DFT results

| Formula | Symmetry | System | Functional | Remark | Result | experiment |
|---|---|---|---|---|---|---|
| Ni2CrO5 | I41/amd, #141 | - | r2SCAN+U | - | E_form -1.41 eV per atom | - |
| NiSeS | P2/m, #10 | - | r²SCAN | - | ρ 5.44 g/cm3; cohesive energy 3.71 eV per atom; DOS at the Fermi level 0.14 per eV per atom | - |
| Mn2FeCl6 | Pnnm | - | r2SCAN+U | - | ρ 3.14 g/cm3; energy relative to the most stable decomposition products 19 meV per atom | - |
| BaPd2P | P4/nmm, #129 | - | r²SCAN | - | ρ 6.87 g/cm3; cohesive energy 4.30 eV per atom; DOS at the Fermi level 0.31 per eV per atom | - |
| cochromite (CoCr2O4) | - | - | r2SCAN+rVV10 | - | E_form -2.17 eV per atom | formation enthalpy = -1438 kJ/mol, or -2.1296 eV/atom (298 K) |
| LaY3P4 | C2/m, #12 | - | r2SCAN+rVV10 | - | E_form -1.85 eV per atom | - |
| ThFe3Al2 | Cmmm, #65 | - | r2SCAN with spin-orbit coupling, self-consistent | - | MAE per unit volume K in r2SCAN with self-consistent spin-orbit coupling 2.54 MJ/m³; MAE per magnetic atom (r2SCAN, self-consistent) 0.525 meV | - |
| BaMnBiSb | Imm2, #44 | - | r²SCAN | - | largest site-resolved magnetic moment 4.23 Bohr magnetons; magnetisation μ0M 0.00 T; abs((N_↑ − N_↓)/(N_↑ + N_↓)) at EF 0.0 %; energetic preference for ferromagnetism over the lowest-lying alternative ordering -289 meV per magnetic atom | - |
| Rb2NaMnF6 | I4/mmm, #139 | - | r2SCAN+U+rVV10 | - | ρ 4.10 g/cm3; energy relative to the most stable decomposition products -47 meV per atom | - |
| RbTlAu2Br6 | Cm, #8 | no spin | r2SCAN+rVV10 | - | shear modulus G 6 GPa; Young's modulus 17 GPa | - |
| LuNbOs2 | Fm-3m, #225 | no spin | r²SCAN | - | mean atomic volume 16.9 Å3/atom | - |
| Cs2NiO3 | P-1, #2 | double counting: following, kelvin: 600 | PBEsol+DMFT at 600 K, paramagnetic | - | PM-state E_gap (DMFT) 0.0 eV; largest long-time local moment (z component, paramagnetic DMFT) 1.6 Bohr magnetons; highest DMFT-calculated instantaneous local moment along the quantization axis 1.87 Bohr magnetons | - |
| K2LuTe2Cl | P63/mmc | - | HSE | - | computed VBM–CBM gap 2.19 eV | - |
| PbMoF6 | R-3, #148 | - | r2SCAN+U | the magnetic order is undecided | largest site-resolved magnetic moment 1.12 Bohr magnetons; magnetisation μ0M 0.17 T; energetic preference for ferromagnetism over the lowest-lying alternative ordering 0.0 meV per magnetic atom | - |
| ReF5 | I4/m, #87 | - | r2SCAN+rVV10 | - | largest site-resolved magnetic moment 0.84 Bohr magnetons; magnetisation μ0M 0.00 T; energetic preference for ferromagnetism over the lowest-lying alternative ordering -70 meV per magnetic atom | - |
| CuMnInTe3 | Cm, #8 | - | r2SCAN linear response | - | spin-wave bandwidth (linear response) 12 meV; Weiss temperature from linear-response exchange parameters -126 K; spin-wave speed c from linear-response exchange parameters 7.7 km/s | - |
| Ag2PdCl6 | P-31m, #162 | - | HSE | - | computed VBM–CBM gap 1.00 eV | - |
| MgNiIrGa | F-43m, #216 | - | r²SCAN | - | shear modulus G 54 GPa; Young's modulus 145 GPa | - |
| RbInH2 | I41/amd, #141 | - | DD-r2SCANH with spin-orbit coupling | - | computed VBM–CBM gap 1.33 eV | - |
| RbPbCl3 | Pnma | - | r2SCAN+rVV10 | - | computed VBM–CBM gap 3.79 eV | - |
| MgHf2Ge2 | P4/mbm, #127 | no spin | r²SCAN | - | incompressibility 114 GPa | - |
| MnBi | P4/nmm | - | r²SCAN | - | largest site-resolved magnetic moment 4.23 Bohr magnetons; magnetisation μ0M 0.79 T; abs((N_↑ − N_↓)/(N_↑ + N_↓)) at EF 100 %; energetic preference for ferromagnetism over the lowest-lying alternative ordering 11 meV per magnetic atom | MnBi (P63/mmc): ordered moment = 3.5 μB (single crystal, for Mn, 300 K, single-crystal neutron diffraction), saturation magnetisation = 0.848 T (extrapolated to 0 K) |
| CaIn2Te2I2 | P3m1, #156 | - | r2SCAN+rVV10 | - | total magnetic moment per atom 0.00 μB per atom | - |
| LiMnScSe3 | P6322, #182 | - | r2SCAN+rVV10 | - | maximum altermagnetic splitting ΔE_max 0.47 eV; mean altermagnetic spin-splitting energy ⟨ΔE⟩ 0.102 eV; energy of the lowest non-altermagnetic order relative to the lowest altermagnetic order 19.1 meV per magnetic atom | - |
| Cs5GdO4 | I-4, #82 | - | GGA-PBE | - | computed direct gap Eg^dir 2.10 eV | - |
| LiMgMn2Te4 | I-42m, #121 | - | GGA-PBE | - | largest site-resolved magnetic moment 3.97 Bohr magnetons; magnetisation μ0M 0.00 T; abs((N_↑ − N_↓)/(N_↑ + N_↓)) at EF 0.0 %; energetic preference for ferromagnetism over the lowest-lying alternative ordering -5.3 meV per magnetic atom | - |
| Li2ZnSiS4 | I-4 | - | r²SCAN | - | r2SCAN electronic dielectric constant 4.36 | - |
| TiVCl6 | Fdd2, #43 | - | GGA-PBE | - | total magnetic moment per atom 0.38 μB per atom | - |
| Ca2ZrO4 | Pbam, #55 | - | r²SCAN | - | computed VBM–CBM gap 4.37 eV | - |
| SbOF | P21/c, #14 | - | GGA-PBE | - | E_form -1.77 eV per atom | - |
| BaPd4Se6 | C2/m, #12 | - | HSE | - | computed VBM–CBM gap 0.51 eV | - |
| AgFe2Cl8 | C2/m | - | r2SCAN+U | - | E_form -0.88 eV per atom | - |